According to LDA, SnO$_{2}$ [P6$_{3}$/mmc] has a calculated smallest direct gap of 1.756 eV. In the lab, SnO2 (rutile, P42/mnm) shows a band gap of 3.7 eV (0 K).
According to HSE06@PBE, CsHgAs$_{3}$O$_{6}$ [R3] (+2% (0001) biaxial strain) has a calculated smallest direct gap of 2.903 eV.
At the HSE06@PBE level, CdSnO$_{3}$ [R32] (+3% (11-20) biaxial strain) shows a calculated smallest direct gap of 1.576 eV. In the lab, unstrained CdSnO3 (Pnma) shows an optical gap of 3.0 eV (at an unstated temperature).
At the HSE06@PBE level, w-BAs shows a calculated smallest direct gap of 2.855 eV. When BAs (zinc blende, F-43m) is measured, the smallest direct gap is 4.12 eV (300 K, spectroscopic ellipsometry).
According to PBE0@PBE, willemite-II Si$_{3}$N$_{4}$ (under an applied pressure of 8 GPa) has a calculated smallest direct gap of 6.532 eV. Experimentally, Si3N4 (cubic spinel, Fd-3m) at ambient pressure has a band gap of 4.8 eV (powder, soft X-ray absorption and emission spectroscopy).
According to PBE, WSSe [P-3m1] (+3% biaxial strain in the (0001) plane) has a calculated smallest direct gap of 1.363 eV. Measurements on WSSe (alloy, P63/mmc) find an optical gap of 1.77 eV (1 layer, micro-photoluminescence peak).
According to HSE06@PBE, PbCdSe2 [R3m] has a calculated smallest direct gap of 2.192 eV.
At the GW (G0W0 from PBE) level, 1T-HfS$_{2}$ (-2.4% (0001) biaxial strain) shows a calculated smallest direct gap of 2.621 eV.
According to r2SCAN, SnGe$_{4}$Te$_{5}$ [Cm] (+1.2% (001) biaxial strain) has a calculated smallest direct gap of 0.633 eV.
At the PBE0@PBE level, LiAlZr2O6 [No. 25] shows a calculated smallest direct gap of 5.052 eV.
According to GLLB-SC, ScGaO$_{3}$ [P6$_{3}$/mmc] (+2% (0001) biaxial strain) has a calculated smallest direct gap of 5.399 eV.
According to HSE06, ScTaO$_{4}$ [Cmmm] has a calculated smallest direct gap of 4.058 eV.